Calculated properties

We ran DFT-r2SCAN on tetragonal HgGeSb2 (I-42d) and found that its formation energy is 0.07 eV atom⁻¹.
When tetragonal WHgI6 (P4_2/mcm) is calculated with r²SCAN+rVV10, the formation energy is 0.00 eV atom⁻¹.
We ran r²SCAN+rVV10 on orthorhombic BiIn2Sb (Cmmm) and found that its formation energy is -0.04 eV atom⁻¹.
When cubic Mo2BaO4 (Fd-3m) is calculated with r²SCAN+U, the formation energy is -2.24 eV atom⁻¹.
We ran r²SCAN+rVV10 on orthorhombic V3Te2Se (Pmmn) and found that its formation energy is -0.76 eV atom⁻¹.
We ran DFT-r2SCAN on MnCoB (Ima2) and found that its formation energy is -0.29 eV atom⁻¹.
We ran DFT-r2SCAN on trigonal MoCu2O3 (P3) and found that its formation energy is -1.33 eV atom⁻¹.
We ran r²SCAN+rVV10 on monoclinic Ta2TiO7 (P2_1/c) (spin polarisation off) and found that its formation energy is -3.20 eV atom⁻¹.
We ran DFT-r2SCAN on monoclinic GaBa2O3 (P2_1) and found that its formation energy is -2.49 eV atom⁻¹.
When orthorhombic SrBr2 (Pnma) is calculated with DFT-r2SCAN, the formation energy is -2.42 eV atom⁻¹. In experiments on SrBr2 (P4/n), the formation enthalpy is -717.6 kJ/mol (298 K).
We ran DFT-r2SCAN on hexagonal MoScN2 (P6_3/mmc) and found that its formation energy is -1.27 eV atom⁻¹.
When orthorhombic Rh4MnLa2B4 (Fmmm) is calculated with DFT-r2SCAN, the formation energy is -0.64 eV atom⁻¹.
We ran DFT-r2SCAN on tetragonal ZnY2GeO6 (I4_1/a) and found that its formation energy is -2.83 eV atom⁻¹.
We ran DFT-r2SCAN on monoclinic Ta2O5 (C2/m) and found that its formation energy is -3.08 eV atom⁻¹. In experiments on Ta2O5 (phase not stated), the formation enthalpy is -2100 kJ/mol (298 K).
When triclinic Zr5Mn2O12 (P-1) is calculated with r²SCAN+U, the formation energy is -3.41 eV atom⁻¹.
We ran r²SCAN+rVV10 on orthorhombic CeCs2O3 (Cmc2_1) and found that its formation energy is -2.57 eV atom⁻¹.
We ran DFT-r2SCAN on Sc3Sn4B (P2221) and found that its formation energy is -0.55 eV atom⁻¹.
We ran DFT-r2SCAN on tetragonal Tc4Ag3O16 (P-4) and found that its formation energy is -1.20 eV atom⁻¹.
When trigonal K2Fe5Ge6O22H3 (P3) is calculated with r²SCAN+U, the formation energy is -1.75 eV atom⁻¹.
When hexagonal TiZrGe2N5 (P-6m2) is calculated with DFT-r2SCAN, the formation energy is -0.77 eV atom⁻¹.
When ErFe3N4 (Cm) is calculated with DFT-r2SCAN, the formation energy is -0.55 eV atom⁻¹.
We ran DFT-r2SCAN on triclinic ZrScYO5 (P-1) and found that its formation energy is -3.78 eV atom⁻¹.
When tetragonal TiCa2F6 (I4/mmm) is calculated with r²SCAN+U, the formation energy is -3.95 eV atom⁻¹.
We ran DFT-r2SCAN on Na2BaMgI6 (P21) and found that its formation energy is -1.56 eV atom⁻¹.
When Ba2HgAs2 (Ibam) is calculated with r²SCAN+rVV10, the formation energy is -1.04 eV atom⁻¹.
We ran r²SCAN+rVV10 on monoclinic WMnSiS6 (Pc) and found that its formation energy is -0.79 eV atom⁻¹.
When CaSO4 (Cm) is calculated with DFT-r2SCAN, the formation energy is -2.23 eV atom⁻¹. When CaSO4 (Cmcm) is measured, the formation enthalpy is -1434 kJ/mol (high-temperature oxide melt solution calorimetry).
When orthorhombic ZnLu2O4 (Imm2) is calculated with DFT-r2SCAN, the formation energy is -3.19 eV atom⁻¹.
When triclinic Co2BaGeO6 (P-1) is calculated with r²SCAN+U, the formation energy is -1.88 eV atom⁻¹.
When orthorhombic CrY (Pbcm) is calculated with DFT-r2SCAN, the formation energy is 0.09 eV atom⁻¹.
When monoclinic GaSrO (C2/m) is calculated with DFT-r2SCAN, the formation energy is -1.92 eV atom⁻¹.
We ran r²SCAN+rVV10 on trigonal TaSnGaS5 (P-3) and found that its formation energy is -0.82 eV atom⁻¹.